Calculated properties

HfZrZn(110) slab [I4mm, No. 107], 4.5 Å thin film by DFT-PBEsol → electron work function 4.2 eV
W2Mo2SSe7 [P3m1, No. 156], substitutional niobium on the tungsten site (site 2 of 2), 1 out of 6 by DFT (LDA) (remark: doubtful) → net μ_spin per cell 0.266 μ_B, maximum atom-resolved spin moment 0.062 μ_B
γ-tin difluoride(001) slab, 10.2 Å thin film by DFT-r2SCAN → theoretical lowest direct bandgap 3.214 eV
WMo [Cmme], (110) surface, 9.0 Å film by DFT (LDA) → D(E) averaged from about 0.2 eV below to about 0.2 eV above EF 0.800 states/eV per atom
KF [Fm-3m], (001) surface, 21.2 Å film by HSE06@PBE → theoretical lowest direct bandgap 7.179 eV; vs measured: bulk KF (NaCl structure, Fm-3m): band gap 11.0 eV (approximate value)
TiSn2SiO8 [P3m1, No. 156] by WC (remark: doubtful: it includes the strain energy of another functional's geometry) → TiSi3O8–TiSn3O8 mixing energy (P3m1 endmembers as reference) 8.287 meV/atom
InAl2As2Sb [Imm2, No. 44], neutral arsenic monovacancy (next to 2 Al and 2 In), cell size N_atoms = 30 by DFT-HSE06 → net μ_spin per cell 1 μ_B, maximum atom-resolved spin moment 0.093 μ_B
GeBiGaSe4, two-dimensional crystal by DFT-HSE06 → theoretical Eg 1.1 eV
ScAuGe(11-20) slab [P63mc, No. 186], 8.6 Å thin film by MACE-MPA-0 (machine-learned potential) → surface energy 1.2 J m⁻²
ordered Mg0.25Zn0.75O(010) slab [Cm, No. 8], 4.9 Å thin film by HSE06@PBE → theoretical lowest direct bandgap 3.566 eV; vs measured: Mg0.25Zn0.75O (alloy, wurtzite, P63mc): band gap 3.8 eV (film, 300 K, optical absorption)
Rb2ScTlCl6 [Fm-3m, No. 225] by rSCAN (remark: doubtful: it includes the strain energy of another functional's geometry) → ΔEf -2.1 eV/atom
Mg2H2O3 [P-3m1, No. 164], two-dimensional crystal, 2 monolayers by optB88-vdW → cleavage energy 0.5 J m⁻²
NbWS2Se2 [P-6m2, No. 187], neutral tungsten antisite on the niobium site, cell size N_atoms = 24 by PBE+D3(BJ) → mean outward displacement of first-shell atoms from the defect site -0.037 Å, largest displacement magnitude among host-lattice atoms 0.068 Å
AlPS4 [I-4], Ge substituting for P, 20% Ge by PBEsol+D3(BJ) (remark: doubtful: the moment doesn't fit the electron count, so bands are partly filled on this k-mesh) → net μ_spin per cell 0.674 μ_B, maximum atom-resolved spin moment 0.049 μ_B
Ta3NbS8 [P-3m1], sheet, 2 layers by optB88-vdW → electron work function 5.5 eV
TiVS4 [P-3m1, No. 164], substitutional gallium on the vanadium site, biaxial ε∥ = -2.4% on (0001), doping level 1/4 by PBE+D3(BJ) → unit cell dimension a 3.181 Å, cell parameter along the c axis 11.33 Å, mean dopant-site bond length (CN = 6) 2.387 Å, relative change in volume per atom 0.766 %
SrZrIn6 [P4/mmm, No. 123], substitutional aluminum on the indium site (next to 8 In, 2 Sr and 2 Zr), 16.7% Al doping by DFT-r2SCAN → unit cell dimension a 4.575 Å, cell parameter along the c axis 9.184 Å, mean dopant-site bond length (CN = 12) 3.203 Å, relative change in volume per atom -3.642 %
AlAg [P4/mmm, No. 123], neutral silver antisite on the aluminum site (next to 12 Al), cell size N_atoms = 24 by DFT-r2SCAN → mean outward displacement of first-shell atoms from the defect site 0.002 Å, largest displacement magnitude among host-lattice atoms 0.025 Å
MoPt2Si3 [Pmc21], Pd substituting for Pt (5-fold site), 25% Pd by vdW-DF → D(E) averaged from about 0.4 eV below to about 0.4 eV above EF 0.218 states/eV per atom
wurtzite gallium mononitride by HSE06@PBE → theoretical Eg 3.2 eV; vs measured: band gap 3.39 eV (2H, 300 K)
BiSbSe2S [R3m, No. 160] by PBE+D3(BJ) → volume 26 Å³/atom
MoSeTe [P-3m1, No. 164], two-dimensional crystal, 3 monolayers by HSE06@PBE → theoretical Eg 1.0 eV
A-type lutetium(III) oxide(0001) slab [P-3m1, No. 164], 5.8 Å thin film by PBE+D3(BJ) → ionization potential (IP) 6.4 eV
KScBr4(010) slab [Cmmm, No. 65], 5.3 Å thin film by DFT-HSE06 → theoretical lowest direct bandgap 4.056 eV